WTeO₆ (P4mm) / revTPSS / calculated Eg: 0.74 eV
Mg2Cu (Fddd) / DFT-LDA / calculated Eg: 0.00 eV; vs observed: band gap = 0 eV (metallic, no gap)
ordered Si₀.₅Ge₀.₃₇₅Sn₀.₁₂₅ (Pm), +2% (001) biaxial strain, out-of-plane dimension fixed / GFN1-xTB (tight binding) / calculated Eg: 0.00 eV
ZnS (P63/mmc), started as NiAs type / DFT-LDA (remark: doubtful: the gap is so narrow that the bands may be crossed or inverted) / calculated Eg: 0.13 eV; vs observed: ZnS (phase not stated): band gap = 3.6 eV (bulk)
chromium(VI) oxide (Ama2), uniaxial strain ∥ [100]: +3% / GW (G0W0@PBE) / calculated Eg: 3.82 eV; vs observed: unstrained CrO3 (Ama2): optical gap = 2.0 eV
ZrOHCl (Pmm2), +1.6% equibiaxial strain in (001) / SCAN / calculated Eg: 0.00 eV
NaLaHf₂O₆ (Amm2), at p = 6 GPa / GGA-PBE / calculated Eg: 3.73 eV
ordered Sn₀.₅Ge₀.₅Se₀.₂₅Te₀.₇₅ (Cm), uniaxial strain ∥ [001]: -0.8% / HSE06@PBE (remark: doubtful: the k-points may have missed a band edge, or a crossing of bands) / calculated Eg: 0.71 eV
TiNb₂N₃ (C2/m), +1.5% equibiaxial strain in (001) / GGA-PBE / calculated Eg: 0.00 eV
Cu₃Bi (Fm3̄m) / HSE06 hybrid DFT / calculated Eg: 0.00 eV
NbW₂CN₂ (P3m1), at p = 8 GPa / BLYP / calculated Eg: 0.00 eV
TiVMoN₃ (P3m1), at p = 4.5 GPa / GGA-PBEsol / calculated Eg: 0.00 eV
PtNiSi2 (Cc) / GGA-PBEsol / calculated Eg: 0.00 eV
wurtzite CdS (P63mc) / GGA-PBEsol / calculated Eg: 1.09 eV; vs observed: band gap = 2.58 eV (at 1.3 K)
ordered In₀.₅Ga₀.₅S₀.₅Se₀.₅ (P3̄m1) / GGA-PBE / calculated Eg: 0.64 eV
ordered Cd₀.₂Hg₀.₄Zn₀.₄Te (Imm2) / r2SCANh / calculated Eg: 1.07 eV